r2SCAN run on Cu1 O6 Pb2 W1 (space group C2/m, #12) finished: cell volume per atom = 13 Å^3/atom
PBEsol run on In1 Pt1 Zr1 (space group P6̄2m, #189) finished: cell volume per atom = 19 Å^3/atom
r2SCAN run on ordered Be₂Hf₀.₂₅Ti₀.₇₅ (space group Fmmm, #69) finished: cell volume per atom = 12 Å^3/atom
PBEsol run on ordered Cd₂Sn₀.₅Si₀.₅O₄ (space group P2/m, #10) finished: cell volume per atom = 12 Å^3/atom
PET-MAD-S 1.6 (machine-learned potential) run on Pb1 Sn1 Te2 (space group P4/mmm, #123) finished: cell volume per atom = 34 Å^3/atom
PBEsol run on La1 Na2 S4 Y1 (space group P2/m, #10) finished: cell volume per atom = 23 Å^3/atom
HSE06 run on Ba1 La1 Nb1 O6 Sr1 (space group Cm, #8) finished: cell volume per atom = 16 Å^3/atom
PET-OMAD-S (machine-learned potential) run on Au1 In1 Sb4 Sn4 (space group P2, #3) finished: cell volume per atom = 26 Å^3/atom
GAM run on Au1 Ca1 O2 (space group Cmmm, #65) finished: cell volume per atom = 15 Å^3/atom
MACE-MPA-0 (machine-learned potential) run on K1 Nb2 O6 Y1 (space group I4̄2m, #121) finished: cell volume per atom = 13 Å^3/atom
SevenNet-l3i5+D3(BJ) (machine-learned potential) run on ordered AgCd₀.₅Zn₁.₅GaS₄ (space group P1, #1), at 4 GPa finished: cell volume per atom = 20 Å^3/atom
BEEF-vdW run on Co2 P2 Sm1 (space group I4/mmm, #139), +0.8% uniaxial strain along [001] finished: cell volume per atom = 15 Å^3/atom
HSE06 run on Ba4 H10 Sn1 (space group I4/m, #87) finished: cell volume per atom = 19 Å^3/atom
r2SCAN run on Ag1 B1 C4 N3 P1 (space group R3m, #160), +1.2% uniaxial strain along [11-20] finished: cell volume per atom = 20 Å^3/atom
PBEsol run on wurtzite ZnS, +1.5% biaxial strain in the (11-20) plane finished: cell volume per atom = 20 Å^3/atom [experiment: unstrained ZnS (P63mc): volume = 19.81 Å³/atom (diffraction)]
r2SCAN+D3(BJ) run on C₄₀H₂₄S₂ (space group P1̄, #2), at 3 GPa (remark: doubtful: the cell isn't fully relaxed) finished: cell volume per atom = 9 Å^3/atom [experiment: C40H24S2 (P-1) at ambient pressure: volume = 10.57 Å³/atom (200 K, diffraction)]
LDA run on BaFe2Se4 (space group I4/m) (remark: not the ground state; doubtful) finished: cell volume per atom = 21 Å^3/atom
PBEsol run on ordered In₀.₇₅Ga₀.₂₅Te (space group Pmmm, #47), -2.4% uniaxial strain along [010] finished: cell volume per atom = 28 Å^3/atom
r2SCAN run on BaLi2GeSSe3 (space group P1) finished: cell volume per atom = 25 Å^3/atom
PBEsol+D3 run on Al1 Ga2 P3 (space group Cm, #8), at 3 GPa finished: cell volume per atom = 20 Å^3/atom
PBEsol run on RuNi5 (space group Cmmm) finished: cell volume per atom = 11 Å^3/atom
r2SCAN run on Al6 O1 (space group R3̄m, #166) finished: cell volume per atom = 22 Å^3/atom
PBEsol run on AgGaTe2 (space group Amm2), -0.8% uniaxial strain along [010] finished: cell volume per atom = 30 Å^3/atom [experiment: unstrained AgGaTe2 (I-42d): volume = 29.51 Å³/atom (diffraction)]
PET-MAD-S 1.6 (machine-learned potential) run on Ga1 N3 Sc2 (space group Cmcm, #63), Cmcm order with 67% unlike pairs finished: cell volume per atom = 13 Å^3/atom